Calculated properties

formula & symmetry & case & method & remark & result & experimental value \\
\hline
TaWS3Se & P3m1 & - & r2SCAN+rVV10 & - & mean density of states in a window of roughly ±0.2 eV centred on EF 0.390 states/eV per atom & - \\
3C-elemental silver & - & - & MS2 & doubtful & mean density of states in a window of roughly ±0.2 eV centred on EF 0.260 states/eV per atom & - \\
Sn2GeSi3N8 & Pm, No. 6 & -3% biaxial strain in (010), no Poisson relaxation & DFT (PBE) & - & mean distance to the closest neighbouring atom 1.780 angstrom; shortest bond length from N to its first coordination sphere 1.700 angstrom; maximum first-shell bond length around nitrogen 2.067 angstrom & - \\
HfZr2N3 & Immm, No. 71 & under biaxial strain of +1% in the (100) plane & r2SCAN meta-GGA & - & length of lattice vector a 3.206 angstrom; b-axis length 4.608 angstrom; c 9.798 angstrom; density 9.244 g/cm³; mean distance to the closest neighbouring atom 2.273 angstrom; shortest bond length from N to its first coordination sphere 2.246 angstrom & - \\
CsBa2AsBr2 & P-6m2, No. 187 & under biaxial strain of -0.75% in the (0001) plane & PET-OMAD-S+D3(BJ) (machine-learned potential) & - & cell volume per atom 37 Å3/atom & - \\
HfWTe8 & P422 & - & r2SCAN meta-GGA & - & calculated bandgap 0.0 eV & - \\
PbSi3C2Ge2 & P3m1 & - & GFN1-xTB (tight binding) & - & mean density of states in a window of roughly ±0.2 eV centred on EF 0.067 states/eV per atom & - \\
CdSnSTe & Amm2, No. 38 & - & PET-OMat-S (machine-learned potential) & doubtful: it includes the strain energy of another functional's geometry & enthalpy of formation -0.3 eV per atom & - \\
Ga3AlN2As2 & P3m1, No. 156 & fixed Ga3AlN2P2 cell & DFT (PBE) & - & mean density of states in a window of roughly ±0.2 eV centred on EF 0.115 states/eV per atom & - \\
Hf2Se3Te & P2_1/m, No. 11 & - & rSCAN & - & calculated bandgap 0.0 eV & - \\
TaSiC2 & P3m1, No. 156 & - & DFT (PBE) & - & lowest optical phonon frequency at Γ (imaginary shown as negative) 143.7 1/cm & - \\
CsKAgInCl6 & P4/nmm, No. 129 & - & DFT (PBE) & doubtful: it includes the strain energy of another functional's geometry & enthalpy of formation -1.5 eV per atom & - \\
wurtzite AgBr & P63mc & - & GFN1-xTB (tight binding) & - & G_VRH 5.71 GPa; Hill Young's modulus EH 16.30 GPa; elastic stiffness constant C11 44.48 GPa; elastic stiffness constant C12 33.63 GPa; elastic stiffness constant C13 32.42 GPa & AgBr (Fm-3m): shear modulus = 8.8 GPa, Young's modulus = 25.3 GPa \\
ReWSe2Te2 & P-6m2 & - & rev-vdW-DF2 & - & enthalpy of formation -0.1 eV per atom & - \\
calcite-type indium orthoborate & - & under biaxial strain of -1% in the (0001) plane & DFT (PBE) & - & cell volume per atom 11 Å3/atom & unstrained InBO3 (R-3c): volume = 10.36 Å³/atom (296 K, diffraction) \\
Cu2AlGaO4 & Imm2 & -1% biaxial strain in the (001) plane & DFT (PBEsol) & doubtful & orientationally averaged effective hole mass (harmonic average) 3.563 mₑ & - \\
ZrHfSiO6 & P2, No. 3 & uniaxial [010] strain of +4.5% & DFT (PBEsol) & - & electron effective mass m* 0.64 mₑ & - \\
Ga4Te2SeS & - & freestanding sheet, uniaxial ε = +2% along the shortest lattice translation & DFT-LDA & - & E_vac − E_VBM 5.6 eV & - \\
Sn3Ge3As8 & R-3m & - & r2SCAN+D3(BJ)-ATM & - & cell volume per atom 24 Å3/atom & - \\
rock-salt NaCl & - & - & r2SCAN meta-GGA & - & calculated bandgap 6.0 eV & band gap = 9.0 eV (approximate value) \\
LaYAl2O6 & I-42m, No. 121 & under 4 GPa pressure & DFT (PBEsol) & - & length of lattice vector a 5.230 angstrom; c 7.519 angstrom; density 6.099 g/cm³; mean distance to the closest neighbouring atom 1.985 angstrom; shortest bond length from Y to its first coordination sphere 2.312 angstrom; maximum first-shell bond length around yttrium 2.312 angstrom & - \\
MgHgSeTe & Pmm2 & - & r2SCAN meta-GGA & - & lowest optical phonon frequency at Γ (imaginary shown as negative) 27.03 1/cm & - \\
NiAg3In8 & C2, No. 5 & uniaxial [001] strain of +0.5% & DFT (PBEsol) & - & length of lattice vector a 8.712 angstrom; b-axis length 6.731 angstrom; c 8.714 angstrom; density 8.656 g/cm³; mean distance to the closest neighbouring atom 2.783 angstrom; shortest bond length from In to its first coordination sphere 2.736 angstrom & - \\
Ge2Ga2Te5 & P-3m1, No. 164 & - & DFT-LDA & - & lowest optical phonon frequency at Γ (imaginary shown as negative) -42.98 1/cm & - \\
WMo2VTe8 & Pm & +2.4% biaxial strain in the (001) plane & PBE+D3(BJ) & - & calculated bandgap 0.0 eV & - \\
SiGe & I-4m2 & at 2 GPa & PET-OMat-S (machine-learned potential) & - & cell volume per atom 17 Å3/atom & - \\
lanthanum scandate & P3m1, No. 156 & - & DFT-LDA & - & enthalpy of formation -3.6 eV per atom & - \\
CdHgZn3S5 & R3m, No. 160 & under biaxial strain of -1.6% in the (0001) plane & WC & - & cell volume per atom 21 Å3/atom & - \\
gallium(II) sulfide & P-6m2, No. 187 & - & LDA (VWN) & - & calculated direct gap Eg,dir 1.279 eV & GaS (hexagonal layered, P63/mmc): smallest direct gap = 3.1 eV \\
W2CoPtP2 & Pmn2_1, No. 31 & under biaxial strain of -1% in the (001) plane & PET-MAD-S 1.6 (machine-learned potential) & - & cell volume per atom 13 Å3/atom & - \\
Au2PbSb2 & Cmcm, No. 63 & - & DFT-LDA & - & mean density of states in a window of roughly ±0.2 eV centred on EF 0.526 states/eV per atom & - \\
ScInN2 & P4/mmm, No. 123 & uniaxial [001] strain of +1.5% & MS2 & - & electron effective mass m* 0.10 mₑ & - \\